With r2SCAN, we obtain for orthorhombic Pt3Ag5 (Cmmm, No. 65) a calculated band gap of 0.00 eV. With HSE06, we obtain for CsMgTlF4 (I4mm) a calculated band gap of 5.57 eV. Calculations on tetragonal BeAg2SnS4 (I-4, No. 82) with HSE06 yield a calculated band gap of 2.14 eV. Calculations on orthorhombic SnTeS4 (Pmn21, No. 31) with HSE06+D3(BJ) yield a calculated band gap of 1.24 eV. Calculations on a (0 1 0)-oriented surface of orthorhombic magnesium ditelluride (MgTe2) (Pnnm, No. 58) (10.6 Å thin film) with HSE06 yield a calculated band gap of 1.39 eV. With r2SCAN, we obtain for a (010) film of Mg3In2Ga (approximately 14 Å in thickness, {110}-oriented in the parent tetragonal frame, aluminum in place of the outermost gallium) a calculated band gap of 0.00 eV. With HSE12s, we obtain for a (11-20)-oriented surface of trigonal Ag4CuIn3 (P3m1, No. 156) (7.7 Å thin film) a calculated band gap of 0.00 eV. Calculations on Ba2HfSe4 (I4/mmm) with HISS yield a calculated band gap of 1.47 eV. With PBEsol, we obtain for the (11-20) surface of MgY2S3 (P-3m1) (7.6 Å film) a calculated band gap of 0.00 eV. With PBEsol, we obtain for a (100) film of WIr3 (~9 Å thick ({0001} of the parent hexagonal lattice), outermost Ir replaced by Rh) a calculated band gap of 0.00 eV. With HSE06, we obtain for B2 CoAl (Pm-3m) a calculated band gap of 0.00 eV. In the lab, it shows a band gap of 0 eV (metallic, no gap). With HISS, we obtain for a (1 1 0)-oriented surface of tetragonal Zr4In2N (I41/amd, No. 141) (7.8 Å thin film) a calculated band gap of 0.00 eV. With SCC-DFTB (tight binding), we obtain for hcp silver a calculated band gap of 0.00 eV. When Ag (Fm-3m) is measured, the band gap is 0 eV (a metal, no gap). With HISS, we obtain for a sheet of InGa5Se5S (Cm) (1 layer) a calculated band gap of 3.21 eV. Calculations on a (1 0 0)-oriented surface of orthorhombic MnPt5 (Cmmm, No. 65) (7.7 Å thin film) with LDA yield a calculated band gap of 0.00 eV. Calculations on monoclinic SnGe2SeTe2 (Cm, No. 8) with HSE03 yield a calculated band gap of 0.36 eV.